Simulation summary

ordered In<sub>0.5</sub>Al<sub>0.5</sub>As<sub>0.5</sub>Sb<sub>0.5</sub> [Pmm2, no. 25] ([010] axis strained uniaxially by +2.4%) was studied in HISS+SOC, where its calculated E<sub>g</sub> (direct) equals 1.019 eV, its strain energy E<sub>s</sub> equals 4.441 meV per atom and its σ<sub>uniaxial</sub> (tensile > 0) equals 2.088 GPa.

Within SCAN, AlAsB<sub>2</sub>P<sub>2</sub> [I-4m2, no. 119] (+2% isotropic strain within the (001) plane) is found to have a calculated E<sub>g</sub> (direct) of 0.945 eV.

Within optB88-vdW, AlMnSn [Pnma, no. 62] (-0.8% isotropic strain within the (001) plane) is found to have a calculated E<sub>g</sub> (direct) of 0.572 eV.

Ge<sub>2</sub>S<sub>6</sub>Sn [C2/c, no. 15] was studied in HSE12, where its calculated E<sub>g</sub> (direct) equals 3.376 eV.

Within r2SCANh+SOC, Zn2Y2Cu2As3P [Cm] (+2% biaxial strain in the (001) plane) is found to have a calculated E<sub>g</sub> (direct) of 0.711 eV, a strain energy E<sub>s</sub> of 6.507 meV per atom and a mean in-plane stress (negative in compression) of 2.737 GPa.

Experimentally, MgGeN2 (Pna21) has a band gap of 4.28 eV (film, optical transmittance). magnesium germanium nitride [P3m1, no. 156] was studied in HSE06, where its calculated E<sub>g</sub> (direct) equals 1.468 eV.

ordered Sn<sub>0.25</sub>Ge<sub>0.75</sub>Se [Pm, no. 6] was studied in HSE06, where its calculated E<sub>g</sub> (direct) equals 1.421 eV.

CsLaO<sub>2</sub> [P6<sub>3</sub>/mmc, no. 194] (in the FrLaO<sub>2</sub> lattice) was studied in rSCAN, where its calculated E<sub>g</sub> (direct) equals 3.309 eV.

AlAs<sub>2</sub>B [R3m, no. 160] (at a pressure of 10 GPa) was studied in PBE0, where its calculated E<sub>g</sub> (direct) equals 2.298 eV.

ordered YIn<sub>1.5</sub>Ga<sub>1.5</sub>N<sub>4</sub> [P3m1, no. 156] (in the Sc<sub>2</sub>In<sub>3</sub>Ga<sub>3</sub>N<sub>8</sub> lattice) was studied in SCAN, where its calculated E<sub>g</sub> (direct) equals 1.080 eV.

Within HSE06, ordered PbS<sub>0.75</sub>Se<sub>0.25</sub> [P4/mmm, no. 123] is found to have a calculated E<sub>g</sub> (direct) of 0.780 eV.

Within HISS, As<sub>3</sub>Ga<sub>2</sub>In [Pmm2, no. 25] is found to have a calculated E<sub>g</sub> (direct) of 1.171 eV.